First-principles data

| compound | space group | case | functional | result | expt. |
|---|---|---|---|---|---|
| alpha-Bi2Ti4O11 | - | - | hybrid DFT (HSE06) | net magnetic moment 0.0 μB/atom | - |
| rock-salt YS | - | - | DFT (r2SCAN) | shear modulus 49 GPa; Young's modulus 126 GPa | shear modulus = 48.88 GPa (NaCl type, polycrystal), Young's modulus = 125.5 GPa (single crystal, isotropic average of ultrasonic single-crystal elastic constants) |
| Sr2Br3F13(-1 1 1) | P-1 | - | DFT (r2SCAN) | surface energy 0.1 J/m2 | - |
| ordered W0.5Mo0.5Te2 | Pmma | - | DFT (r2SCAN) | shear modulus 22 GPa; Young's modulus 52 GPa | - |
| BeGeS2Cl2 | I-42d | - | DFT (r2SCAN) | bulk modulus 11 GPa | - |
| strontium tin selenide SrSnSe2 | P4/mmm | - | DFT (r2SCAN) | formation energy -1.4 eV/atom | - |
| Pd6ThO8 | Fm-3m | - | DFT (r2SCAN) | shear modulus 33 GPa; Young's modulus 93 GPa | - |
| ZnBe4Te4S | R3m | temperature: 300 | DFT (r2SCAN) | lattice thermal conductivity along c at 300 K by the Boltzmann equation in r2SCAN 20.05 W/(m K) | - |